Simulation summary

r2SCAN+U predicts that monoclinic ZnV7O17 (zinc vanadium oxide) (C2/m, no. 12) has a volume per atom of 14.4 Å³ per atom.

r2SCANh predicts that tetragonal Zn3Be12PtSe16 (zinc beryllium platinum selenide) (I-42m, no. 121) (NSP calculation) has a volume per atom of 18.5 Å³ per atom.

r2SCAN+U gives tetragonal Ni4O(OH)4F2 (P4/mbm, no. 127) a volume per atom of 10.2 Å³ per atom.

r²SCAN predicts that cubic Ba2ZnTeO6 (Fm-3m, no. 225) has a volume per atom of 13.5 Å³ per atom.

r²SCAN predicts that TmTi31C32 (Cm) has a volume per atom of 10.4 Å³ per atom.

vdW-DF-cx gives trigonal TaSeCl (P31m, no. 157) a volume per atom of 21.5 Å³ per atom.

r²SCAN gives orthorhombic Mn8Ga2Al7Sn intermetallic (Cmcm, no. 63) a volume per atom of 15.1 Å³ per atom.

r²SCAN predicts that monoclinic Lu6Rh8O21 (lutetium rhodium oxide) (C2/c, no. 15) has a volume per atom of 11.1 Å³ per atom.

r2SCAN+rVV10 predicts that orthorhombic Ba3AgAu intermetallic (Pnma, no. 62) has a volume per atom of 39.5 Å³ per atom.

PBEsol predicts that W2AlGeB2 (Amm2) has a volume per atom of 11.5 Å³ per atom.

r2SCAN+rVV10 gives rhombohedral LaBi5Se4S4 (R-3m, no. 166) a volume per atom of 28.4 Å³ per atom.

r2SCAN+rVV10 predicts that monoclinic Sc6AsSe5 (C2/m, no. 12) has a volume per atom of 20.2 Å³ per atom.

r²SCAN predicts that monoclinic KCuHfSe3 (potassium copper hafnium selenide) (P21/m, no. 11) has a volume per atom of 24.9 Å³ per atom.

r²SCAN gives cubic CoAs2 (cobalt arsenide) (Fm-3m, no. 225) a volume per atom of 15.7 Å³ per atom. Experimentally, CoAs2 (P21/c) has a volume of 15.42 Å³/atom (diffraction).

r2SCAN+rVV10 gives rhombohedral MgAl2TeSeS2 (R3m, no. 160) a volume per atom of 24.2 Å³ per atom.

r2SCAN+rVV10 predicts that monoclinic BaHf6N8 (barium hafnium nitride) (P2/m, no. 10) has a volume per atom of 14.0 Å³ per atom.